First-principles data

GaCaBaF7 (P2/c, monoclinic) | r2SCAN (remark: without LO-TO splitting) | ω_max(Γ) 583 1/cm
As2S3O12 (P21/c) | r²SCAN+rVV10 (remark: without LO-TO splitting) | ω_max(Γ) 1388 1/cm
Ti3W (Fm-3m) | r2SCAN (remark: without LO-TO splitting) | ω_max(Γ) 249 1/cm
Na2CeCdO4 (P2/m) | r2SCAN (remark: without LO-TO splitting) | ω_max(Γ) 518 1/cm
RbMnBr3 (P63/mmc) | r²SCAN+U+rVV10 (remark: without LO-TO splitting) | ω_max(Γ) 230 1/cm
layered antiperovskite Na4OI2 | r2SCAN (remark: without LO-TO splitting) | ω_max(Γ) 380 1/cm
Cs2LiLaB2O6 (Pbcm, orthorhombic) | r2SCAN (remark: without LO-TO splitting) | ω_max(Γ) 1344 1/cm
Ni2CoP2O8 (P21, monoclinic) | r²SCAN+U (remark: without LO-TO splitting) | ω_max(Γ) 1136 1/cm
InLiSiO4 (Pnma, orthorhombic) | r2SCAN (remark: without LO-TO splitting) | ω_max(Γ) 1044 1/cm
HgOHF (P212121, orthorhombic) | r2SCAN (remark: without LO-TO splitting) | ω_max(Γ) 2815 1/cm
antiperovskite SnCa3O (Pm-3m, cubic) | r2SCAN (remark: without LO-TO splitting) | ω_max(Γ) 298 1/cm
Ba3SrMg2Si4O14 (Cm) | r2SCAN (remark: without LO-TO splitting) | ω_max(Γ) 988 1/cm
Pd4Mn (I4/m, tetragonal) | r2SCAN (remark: without LO-TO splitting) | ω_max(Γ) 198 1/cm
Na3TiCl6 (P21/c) | r²SCAN+U (remark: without LO-TO splitting) | ω_max(Γ) 318 1/cm
TiSnB2O6 (R-3, rhombohedral) | r2SCAN (remark: has imaginary modes; without LO-TO splitting) | ω_max(Γ) 1223 1/cm
celestine (SrSO4) (Pnma) | r2SCAN (remark: has imaginary modes; without LO-TO splitting) | ω_max(Γ) 1245 1/cm; vs experiment: highest zone-centre phonon 1190 cm⁻¹ (295 K, Raman spectroscopy)
paraelectric NbLiO3 (R-3c, rhombohedral) | r2SCAN (remark: has imaginary modes; without LO-TO splitting) | ω_max(Γ) 883 1/cm; vs experiment: NbLiO3 (R-3): highest zone-centre phonon 738 cm⁻¹ (powder, Raman scattering)
orthorhombic TaAgO3 | r2SCAN (remark: has imaginary modes; without LO-TO splitting) | ω_max(Γ) 930 1/cm
Rh(O2)F4 (P-1) | r²SCAN+rVV10 (remark: without LO-TO splitting) | ω_max(Γ) 1593 1/cm
V2SnO6 (C2/m, monoclinic) | r²SCAN+U (remark: without LO-TO splitting) | ω_max(Γ) 735 1/cm
C8H6N6NiZn (C2/c, monoclinic) | r²SCAN+rVV10 (remark: without LO-TO splitting) | ω_max(Γ) 3119 1/cm
Cu2FeInSe4 (I-42m) | r2SCAN (remark: without LO-TO splitting) | ω_max(Γ) 257 1/cm
SrGeS2 (Pm, monoclinic) | r2SCAN (remark: without LO-TO splitting) | ω_max(Γ) 347 1/cm
TiFeF6 (C2, monoclinic) | r²SCAN+U (remark: has imaginary modes; without LO-TO splitting) | ω_max(Γ) 703 1/cm